Crystal	Symmetry	Case	Theory	Remark	Result	experimental value
HfO6Pb2Zr	Fm-3m	-	GGA-PBEsol	-	ΔEf -2.58 eV per atom	-
manganese(II) oxide	R-3m	-	GGA-PBEsol	-	unit-cell parameter a 3.146 Å; c-axis length 7.284 Å; volumetric mass density 5.662 g/cm^3; mean nearest-neighbor separation 2.184 Å; minimum distance from Mn to its nearest neighbors 2.184 Å; maximum distance from Mn to its first-shell neighbors 2.184 Å	a = 4.45 Å (NaCl type, rhombohedrally distorted); MnO (Fm-3m): density = 5.39 g/cm³ (single crystal, 298 K)
MoSi2-type CuHf2	-	+2.4% uniaxial strain along [001]	GGA-PBE	-	atomic volume 19.0 Å³/atom	unstrained CuHf2 (I4/mmm): volume = 18.64 Å³/atom (diffraction)
KLiO6Ta2	R3	-	GGA-PBEsol	-	volumetric mass density 6.792 g/cm^3; mean nearest-neighbor separation 2.018 Å; unit-cell parameter a 5.543 Å; c-axis length 13.89 Å; average distance from the Ta site to its first coordination shell 1.967 Å	-
sodium orthovanadate	I-42m	-	GGA-PBE	-	CBM effective mass 2.33 m_e	-
TiCoSi4	F222	at 20 GPa	rev-vdW-DF2	-	atomic volume 11.7 Å³/atom	-
Si2TiZr	Pmmm	at 2 GPa	GGA-PBEsol	doubtful: the k-mesh, or the interpolation on it, may be too coarse	density of states N(E) averaged over approximately EF ± 0.2 eV 0.504 states/eV per atom; Fermi velocity averaged over the Fermi surface 4.774 10⁵ m/s	-
AlC2W3	P6_3/mmc	-	GGA-PBEsol	-	unit-cell parameter a 3.035 Å; c-axis length 18.54 Å; volumetric mass density 13.53 g/cm^3; mean nearest-neighbor separation 2.229 Å; minimum distance from C to its nearest neighbors 2.097 Å; maximum distance from C to its first-shell neighbors 2.177 Å	-
PtS2Se2Sn	P-3m1	-	PBE+D3(BJ)	doubtful: the gap is so narrow that the bands may be inverted	CBM effective mass 0.32 m_e	-
Sr2SiMnO6	P-3m1	-	GGA-PBEsol	not the ground state	volumetric mass density 4.975 g/cm^3; mean nearest-neighbor separation 1.986 Å; unit-cell parameter a 5.390 Å; c-axis length 4.700 Å; mean Si-site bond distance (CN = 6) 1.796 Å	-
Ag4Rh	P-1	on the lattice of CoAg4	GGA-PBEsol	-	density of states N(E) averaged over approximately EF ± 0.4 eV 0.552 states/eV per atom	-
AsBr4Cu	C2/m	-	DFT-LDA	-	calculated direct band gap 0.233 eV	-